Simulation summary

Formula & Space group & Case & experiment & Theory & Remark & Result \\
\hline
AsP & #160 & (11-20) slab, thickness t = 16.3 Å & - & PBEsol & - & specific surface energy 0.8 J m-2 \\
alpha-LiSiNO & - & (100) slab, thickness t = 7.8 Å & - & WC & - & ionization potential (IP) 6.1 eV \\
Pt2Pd2GeSi3 & #6 & - & - & r2SCAN & - & lattice parameter a 5.626 Å; cell length b 3.583 Å; lattice parameter c 6.066 Å; lattice angle β of the conventional cell 90.31 ° \\
Ga2AlP3 & I-4m2 & (100) surface, 5.8 Å film & - & PBEsol & - & average nearest-neighbor distance 2.338 Å; z_max − z_min of the slab's atomic positions 4.282 Å; minimum atomic pair distance r_min 2.320 Å \\
PbBi2ZrO6 & R3 & neutral Bi vacancy (site 2 of 2), 30-atom cell & - & LDA & - & avg. 1NN radial relaxation around the defect (+ outward, − inward) 0.359 Å; largest displacement magnitude among host-lattice atoms 0.653 Å \\
shandite Ni3Sn2S2 & - & Te_S defect, 1 out of 8 & - & PET-OMat-S (machine-learned potential) & - & ΔE_sub 1.0 eV \\
HfTiRuCu & #99 & (110) slab, thickness t = 6.6 Å & - & PBE & - & density of electronic states g(E) within roughly 0.2 eV on either side of the Fermi level 0.892 states/eV per atom \\
TiZrN2 & #123 & V_Ti^× defect, 32-site supercell & - & PBE & - & avg. 1NN radial relaxation around the defect (+ outward, − inward) 0.125 Å; largest displacement magnitude among host-lattice atoms 0.126 Å \\
Ti3NbN4 & R-3m & (11-20) surface, 6.0 Å film & - & PET-OMat-S (machine-learned potential) & - & specific surface energy 2.4 J m-2 \\
InSbSTe2 & R3m & sheet, 2 layers & - & HSE06@PBE & doubtful & CBM depth below vacuum 5.1 eV \\
Li2Ga & - & (010) film, about 9 Å thick & - & r2SCAN+rVV10 & - & E_vac − EF 3.7 eV \\
ZrSn2S6 & - & sheet & - & HSE03 & - & ionization potential (IP) 7.2 eV \\
FeSeS & Pmn21 & (100) surface, 8.6 Å film & - & PBEsol & doubtful & specific surface energy 1.5 J m-2 \\
SrAlSn & P63/mmc & - & - & PBEsol & - & formation energy from the elements -0.5 eV atom⁻¹ \\
Al8P7As & #160 & V_Al^× defect (site 2 of 8), 48-site supercell & - & PBE & doubtful: the moment doesn't fit the electron count, so bands are partly filled on this k-mesh & total spin magnetic moment of the cell 1.251 μ_B; largest local spin magnetic moment μ_spin 0.264 μ_B \\
ilmenite-type NaNbO3 & R-3 & neutral Na vacancy, 40-atom cell, from the pure elements & - & PBEsol & - & E_f 5.1 eV \\
AgCu & P3m1 & - & AgCu (amorphous): density = 9.75 g/cm³ (metallic glass) & PBEsol & - & lattice parameter a 2.742 Å; lattice parameter c 8.727 Å; density ρ 10.02 g cm⁻³; average nearest-neighbor distance 2.591 Å; minimum atomic pair distance r_min 2.485 Å \\
Ta2WPtSiGe3 & #6 & - & - & revPBE & - & density of electronic states g(E) within roughly 0.4 eV on either side of the Fermi level 0.607 states/eV per atom \\
L10 NiFe & P4/mmm & (110) surface, 10.5 Å film & - & r2SCAN & - & density of electronic states g(E) within roughly 0.2 eV on either side of the Fermi level 0.755 states/eV per atom; spin polarization near EF -64.70 %; largest local spin magnetic moment μ_spin 3.147 μ_B \\
WMoO4 & #65 & (010) slab, thickness t = 10.5 Å & - & PBE & - & specific surface energy 1.3 J m-2 \\
SnSiC2 & #156 & V_Si^× defect (site 1 of 3), 36-atom cell, chemical potentials of the pure elements & - & PBE & doubtful: it includes the strain energy of another functional's geometry & E_f 6.9 eV \\
Ge3N4 & I-43d & C substituting for N, 1 in 16 & - & r2SCAN & - & lattice parameter a 6.830 Å; average nearest-neighbor distance at the 3-coordinate dopant site 1.906 Å; volume change per atom 1.081 % \\
InGaZnO4 & #160 & Ga_In^× defect, 28-site supercell & undoped InGaZnO4 (R-3m): band gap = 3.27 eV (powder, optical gap) & PBE0 & - & theoretical widest gap in the density of states around EF 3.616 eV; theoretical energy separation between the highest filled and lowest empty states 3.616 eV \\
NbMoSe4 & #51 & 2D sheet, 4-layer stack & - & PBE+D3(BJ) & - & theoretical VBM–CBM gap 0.0 eV \\
2H-SiC & #186 & (11-20) slab, H-terminated 4.6 Å slab & - & PET-OMAD-S (machine-learned potential) & - & surface energy referenced to the bulk and molecular H2 -0.026 J m-2 \\
MgZnF4 & #113 & (100) slab, thickness t = 7.1 Å & - & SevenNet-l3i5 (machine-learned potential) & - & specific surface energy 0.5 J m-2 \\
trigonal BaSi2 & - & - & - & PBEsol & - & density of electronic states g(E) within roughly 0.2 eV on either side of the Fermi level 0.334 states/eV per atom \\
InGaSe2 & #160 & 2D sheet, 4-layer stack & - & LDA & - & conduction-band effective mass 0.14 m0 \\
beta-tin-type InSb & #119 & (100) slab, thickness t = 14.5 Å & - & PET-MAD-S 1.6 (machine-learned potential) & - & specific surface energy 0.4 J m-2 \\
HfSiN2O & Cc & - & - & PBE & doubtful: the result may have an error that comes from the set-up or the analysis & conduction-band effective mass 0.83 m0 \\
Ni3In2Bi2 & C2/m & - & - & PBEsol & - & density of electronic states g(E) within roughly 0.2 eV on either side of the Fermi level 0.504 states/eV per atom \\
ScInN2 & #10 & Si_In defect (site 2 of 3), 12.5% Si substitution & - & PBEsol & - & lattice parameter a 5.541 Å; cell length b 3.205 Å; lattice parameter c 10.62 Å; average nearest-neighbor distance at the 6-coordinate dopant site 2.082 Å; volume change per atom -1.732 % \\